Crystal & Space group & System & lab value & Method & Remark & Result \\
\hline
YHg$_{2}$ & P6/mmm, hexagonal & - & volume 23.23 Å³/atom (diffraction) & MS2 & - & volume 23 Å³ per atom \\
LaIrC$_{2}$ & Cmcm, orthorhombic & - & - & rMS-RPBEl & doubtful: it includes the strain energy of another functional's geometry & formation energy -0.3 eV per atom \\
AlB2-type vanadium diboride & P6/mmm, hexagonal & under uniaxial strain of +3% in the [0001] direction & - & N12 & without LO-TO splitting & highest zone-center phonon frequency 940 cm⁻¹ \\
beta-tellurium trioxide & - & under uniaxial strain of +1.6% in the [0001] direction & unstrained TeO3 (VF3-type rhombohedral (phase I, beta-TeO3), R-3c): band gap 3.25 eV (powder) & GW (G0W0 from HSE06) & - & calculated band gap 3.8 eV \\
Co3Rh & Pm-3m & - & - & DFT-LDA & - & net magnetic moment 1.4 μB per atom \\
SrCaBiI & R3m & - & - & PET-OMAD-S (machine-learned potential) & - & elastic constant C44 13.38 GPa; Poisson's ratio (Hill average) 0.260; longitudinal speed of sound in a polycrystal 2.768 km/s; transverse speed of sound in a polycrystal 1.577 km/s; elastic Debye temperature 156.9 K \\
Ti5Ru3 & P4/mmm & - & - & HSE06 hybrid DFT & - & volume 15 Å³ per atom \\
MnPdNi$_{2}$ & C2/m, monoclinic & - & - & r²SCAN+rVV10 & - & volume 12 Å³ per atom \\
Sr2SbI & R-3m & - & - & SCAN+rVV10 & - & volume 39 Å³ per atom \\
Cd$_{6}$TeS$_{5}$ & P1, triclinic & - & - & PET-OMat-S (machine-learned potential) & - & formation energy -0.5 eV per atom \\
ordered InP$_{0.5}$Sb$_{0.5}$ & I$\bar{4}$2d, tetragonal & - & - & r2SCAN meta-GGA & - & formation energy -0.3 eV per atom \\
Ba$_{3}$MgTe$_{4}$ & Pm$\bar{3}$m, cubic & - & - & r2SCAN meta-GGA & - & volume 41 Å³ per atom \\